DFT results

dolomite MgCaC2O6, Al on the C site, 1 in 8 by vdW-DF-C09 → net spin moment of the cell 1 μB, largest spin moment on one atom 0.298 μB
L12 PdFe3 in Pm-3m, (111) surface plane, 8.6 Å film by r2SCAN meta-GGA (remark: doubtful: it includes the strain energy of another functional's geometry) → surface energy 2.02 J/m2
GaLaMg in P-62m by LAK → density of states within about 0.4 eV of the Fermi level 0.384 states/eV per atom
chalcopyrite MgSiN2 by DFT (PBE) → calculated smallest direct gap 3.700 eV; vs measured: MgSiN2 (Pna21): smallest direct gap 6.35 eV (film, optical transmittance)
W4Ti in C2/m, (100) surface plane, 6.4 Å film by DFT (PBEsol) → work function 4.44 eV
GaAl2P2As in P3m1 by DFT (PBE) → volume 21.7 Å³/atom
AlTaO4 in C2/m by DFT (PBEsol) (remark: doubtful: it includes the strain energy of another functional's geometry) → formation energy -2.96 eV/atom
Th2Se3S3 in Pm by DFT-LDA → formation energy -1.48 eV/atom
Ca3BN3 in P4/mmm, (110) surface, 12.5 Å film by revPBE+D3(BJ) (remark: doubtful: it includes the strain energy of another functional's geometry) → surface energy 1.00 J/m2
SbNbS4 in P2/m, 2D slab, 2 layers by DFT (PBE) → work function 5.60 eV
L21 SnMgNi2 by DFT (PBE) → density of states within about 0.2 eV of the Fermi level 0.499 states/eV per atom, mean Fermi velocity 6.471 10⁵ m/s
wurtzite InSb in P63mc, (10-10) surface, 16.2 Å film by WC → ionization energy 4.46 eV; vs measured: InSb (F-43m): ionisation energy 4.77 eV
PtNiAl3 in P3m1 by DFT (PBE) → bulk modulus 139 GPa
NiCo3Si2 in Pm by DFT (PBEsol) → volume 10.3 Å³/atom
In2AsSb in Pmn21, (100) surface plane, 4.5 Å film by DFT (PBE) → calculated smallest direct gap 1.419 eV; vs measured: InAs0.50Sb0.50 (alloy, zinc blende, F-43m): band gap 0.11 eV (film, 5 K, magneto-infrared transmission)
GeBiSbTe4 in Pm, 2D slab, 1 layer by rev-vdW-DF2 (remark: doubtful) → electron affinity 5.01 eV